{"formula": "Sr2ZrPbO6", "sg": "Amm2", "xc": "PBEsol0", "computed electronic band gap [eV]": 2.65}
{"formula": "YPtBi", "sg": "F-43m", "xc": "HSEsol", "computed electronic band gap [eV]": 0.00}
{"formula": "BaTiGe", "sg": "P4/nmm", "case": "+1.6% equibiaxial strain in (001), other strain components zero", "xc": "revPBE", "computed electronic band gap [eV]": 0.00}
{"formula": "Al2AsSb", "sg": "P-4m2", "xc": "DFT (LDA)", "computed electronic band gap [eV]": 0.62}
{"formula": "Pb3CdTe4", "sg": "Imma", "xc": "DFT-HSE06", "computed electronic band gap [eV]": 0.48}
{"formula": "GeSiN2O", "sg": "P21", "xc": "GW (G0W0@PBEsol)", "computed electronic band gap [eV]": 5.75}
{"formula": "Na4B2O5", "sg": "C2/c", "xc": "PBE+D3", "computed electronic band gap [eV]": 3.71}
{"formula": "CoSe", "sg": "P63/mmc", "case": "+1% [0001] uniaxial strain", "xc": "PBE+rVV10L", "computed electronic band gap [eV]": 0.00}
{"formula": "berlinite (AlPO4)", "sg": "P3121", "case": "-0.8% biaxial strain in the (11-20) plane", "xc": "PBEsol+D3(BJ)", "computed electronic band gap [eV]": 5.81, "observed": "unstrained AlPO4 (phase not stated): optical gap 8.1 eV"}
{"formula": "Ge2HfSnO6", "sg": "I4mm", "case": "at 6 GPa", "xc": "DFT-PBEsol", "computed electronic band gap [eV]": 1.56}
{"formula": "ordered Sc0.25In0.5Al0.25N", "sg": "P3m1", "xc": "PBEsol0", "computed electronic band gap [eV]": 2.59}
{"formula": "orthorhombic tridymite (SiO2)", "sg": "C2221", "case": "+2% uniaxial strain along [001], other dimensions held", "xc": "DFT-PBEsol", "computed electronic band gap [eV]": 5.48, "observed": "unstrained SiO2 (phase not stated): band gap 9.0 eV (indirect)"}
{"formula": "wurtzite GaN", "sg": "P63mc", "xc": "GW (G0W0@PBE)", "computed electronic band gap [eV]": 3.09, "observed": "band gap 3.39 eV (bulk)"}
{"formula": "ordered Sc0.25Ga0.75N", "sg": "P-6m2", "case": "P = 4.5 GPa", "xc": "GW (G0W0@PBE)", "computed electronic band gap [eV]": 1.92}
{"formula": "VNbS4", "case": "sheet", "xc": "PW91", "computed electronic band gap [eV]": 0.00}
{"formula": "ScCrO3", "sg": "R3c", "case": "spins ferromagnetic", "xc": "DFT-PBE", "computed electronic band gap [eV]": 1.46}
{"formula": "ordered Mo0.5W0.5Se2", "case": "sheet", "xc": "PW91", "computed electronic band gap [eV]": 1.46}
{"formula": "MnSnTa2O8", "sg": "C2/m", "case": "(100)-plane biaxial strain: +0.8%", "xc": "DFT-PBEsol", "computed electronic band gap [eV]": 0.88}
{"formula": "Pb2FeNbO6", "sg": "P4/mmm", "xc": "LDA (VWN)", "computed electronic band gap [eV]": 0.00, "observed": "PbFe0.5Nb0.5O3 (perovskite, Cm): band gap 2.67 eV (ceramic)"}
{"formula": "HfNb3N4", "sg": "R-3m", "case": "P = 4 GPa", "xc": "vdW-DF-cx", "computed electronic band gap [eV]": 0.00}
{"formula": "LiAg3", "sg": "P63/mmc", "case": "+3% biaxial strain in the (0001) plane", "xc": "DFT-PBE", "computed electronic band gap [eV]": 0.00}
{"formula": "MoSeTe", "sg": "P21/m", "case": "(001)-plane biaxial strain: -1.6%", "xc": "DFT (LDA)", "computed electronic band gap [eV]": 0.00}
{"formula": "3R-MoSSe", "sg": "R3m", "case": "at 4 GPa", "xc": "GW (G0W0@PBE)", "computed electronic band gap [eV]": 0.80, "observed": "MoSSe (P3m1): optical gap 1.68 eV (film, 1 layer, photoluminescence)"}
{"formula": "ordered In0.5Al0.5Sb", "sg": "P-4m2", "case": "+1.6% [001] uniaxial strain", "xc": "GW (G0W0@LDA)", "computed electronic band gap [eV]": 0.98}